Calculated properties

Experiment gives ZnS (F-43m) a static permittivity of 8.9 (300 K, oscillator fit to infrared reflectivity). Calculations on cubic zinc sulfide with r²SCANh yield a total (electronic + ionic) dielectric constant of 8.3.
In the lab, BaS (Fm-3m) shows a static permittivity of 11.3. With HSE06+D3, we obtain for B1 barium sulfide a total (electronic + ionic) dielectric constant of 12.3.
Experiment gives (NH4)6Sb4(SO4)3F12 (P3) a static permittivity of 7.6 (single crystal, along a, independent of temperature). Calculations on (NH4)6Sb4(SO4)3F12 (space group P3) with DFT (PBE) (remark: it relaxed far from the starting structure) yield a total (electronic + ionic) dielectric constant of 10.2.
Experimentally, ZnSe (F-43m) has a static permittivity of 9.1 (unclamped). With PBE0, we obtain for zinc-blende ZnSe (space group F-43m) a total (electronic + ionic) dielectric constant of 9.1.
Experimentally, AgI (F-43m) has a static permittivity of 7 (zinc blende). With r²SCAN+rVV10, we obtain for gamma-silver iodide a total (electronic + ionic) dielectric constant of 6.3.
Experimentally, PbWO4 (I41/a) has a static permittivity of 21.4 (ceramic, microwave frequency). With r2SCAN meta-GGA, we obtain for stolzite (lead tungstate) a total (electronic + ionic) dielectric constant of 23.9.
Experimentally, LiI (Fm-3m) has a static permittivity of 16.904 (300 K). Calculations on rocksalt lithium iodide with r²SCAN+rVV10 yield a total (electronic + ionic) dielectric constant of 15.1.
Experiment gives CdIn2S4 (Fd-3m) a static permittivity of 17. With PBE+D3, we obtain for cadmoindite (cadmium indium sulfide) a total (electronic + ionic) dielectric constant of 13.3.
When BaSm2ZnO5 (Pnma) is measured, the static permittivity is 18.5 (ceramic, microwave frequency (GHz)). With DFT (PBE), we obtain for BaSm2ZnO5 (space group Pnma) a total (electronic + ionic) dielectric constant of 27.4.
As measured, Ag2MoO4 (Fd-3m) has a static permittivity of 8.1 (polycrystal, microwave permittivity). Calculations on spinel silver molybdate with RPBE yield a total (electronic + ionic) dielectric constant of 18.7.
With DFT (PBE), we obtain for triphylite (lithium iron phosphate) a total (electronic + ionic) dielectric constant of 10.5.
Experiment gives Sr(N3)2 (Fddd) a static permittivity of 8.3. With r²SCAN+rVV10, we obtain for Sr(N3)2 (strontium azide) (space group Fddd) a total (electronic + ionic) dielectric constant of 6.0.
Calculations on perovskite yttrium orthoferrite with r²SCAN, with HSE06's ε∞ yield a total (electronic + ionic) dielectric constant of 29.1.
When Bi4Si3O12 (I-43d) is measured, the static permittivity is 13.3 (ceramic, at 15 GHz, sintered tape). With r²SCAN+D3, we obtain for eulytite (bismuth orthosilicate) a total (electronic + ionic) dielectric constant of 15.7.
In the lab, CuSbS2 (Pnma) shows a static permittivity of 100 (295 K, at 10 GHz, along chain axis). With r²SCAN+D3, we obtain for chalcostibite copper antimony disulfide a total (electronic + ionic) dielectric constant of 23.1.
Calculations on Ni3(BO3)2 (nickel orthoborate) (space group Pnnm) with revPBE+D3 (remark: D3 may have made this false) yield a total (electronic + ionic) dielectric constant of 9.9.
Calculations on gadolinium orthoferrite perovskite with r²SCAN+U, with HSE06's ε∞ yield a total (electronic + ionic) dielectric constant of 25.5.
Experimentally, Cr2O3 (R-3c) has a static permittivity of 11.8. Calculations on eskolaite (chromia) with r²SCAN+rVV10, with HSE06's ε∞ yield a total (electronic + ionic) dielectric constant of 10.1.
When CoNb2O6 (Pbcn) is measured, the static permittivity is 22 (ceramic, at 6.7 GHz). With HSE06 hybrid DFT, we obtain for columbite cobalt niobate a total (electronic + ionic) dielectric constant of 24.2.
When CdCr2Se4 (Fd-3m) is measured, the static permittivity is 10.28 (spinel, 300 K). With r²SCAN+D3, with HSE06's ε∞, we obtain for spinel cadmium chromium selenide (remark: D3 may have made this false) a total (electronic + ionic) dielectric constant of 11.2.
Calculations on MgGa2S4 (magnesium thiogallate) (space group C2/c) with PBE0 yield a total (electronic + ionic) dielectric constant of 9.1.
With r²SCAN0, we obtain for BaZnF4 (barium zinc fluoride) (space group Cmc21) a total (electronic + ionic) dielectric constant of 11.6.
With B3LYP, we obtain for beryllonite (sodium beryllium phosphate) a total (electronic + ionic) dielectric constant of 7.0.
Experimentally, BP (F-43m) has a static permittivity of 11 (zincblende, 300 K). With r2SCAN meta-GGA, we obtain for cubic boron phosphide a total (electronic + ionic) dielectric constant of 8.8.
Experimentally, Li2MoO4 (R-3) has a static permittivity of 5.5 (ceramic, at microwave frequency). Calculations on Li2MoO4 (lithium molybdate) (space group R-3) with r²SCAN0 yield a total (electronic + ionic) dielectric constant of 5.2.
Measurements on SnSe (Pnma) find a static permittivity of 45 (orthorhombic, distorted NaCl). With BLYP, we obtain for α-SnSe (space group Pnma) (remark: it relaxed far from the starting structure) a total (electronic + ionic) dielectric constant of 14.8.
When TlSbS2 (P-1) is measured, the static permittivity is 11.891 (300 K). Calculations on weissbergite (TlSbS2) (space group P-1) with HSEsol yield a total (electronic + ionic) dielectric constant of 59.5.
Experiment gives MnWO4 (P2/c) a static permittivity of 14.3 (298 K, component eps22, 5-500 kHz). With BLYP, we obtain for MnWO4 (manganese tungstate) (space group P2/c) a total (electronic + ionic) dielectric constant of 21.2.
Experimentally, ZnAl2O4 (Fd-3m) has a static permittivity of 8.5 (spinel, ceramic, at microwave frequency). With r²SCAN+rVV10, we obtain for gahnite (zinc aluminate) a total (electronic + ionic) dielectric constant of 8.5.
In experiments on CaV2O6 (C2/m), the static permittivity is 10.2 (powder, microwave dielectric measurement). With PBE+U, we obtain for CaV2O6 (calcium metavanadate) (space group C2/m) (remark: it relaxed far from the starting structure) a total (electronic + ionic) dielectric constant of 11.4.
When KI (Fm-3m) is measured, the static permittivity is 5.09 (290 K). With PBE0, we obtain for rocksalt potassium iodide a total (electronic + ionic) dielectric constant of 5.5.
Experiment gives CuCl (F-43m) a static permittivity of 8.3 (cubic, -43m, clamped). Calculations on zinc-blende CuCl (space group F-43m) with r2SCAN meta-GGA yield a total (electronic + ionic) dielectric constant of 7.0.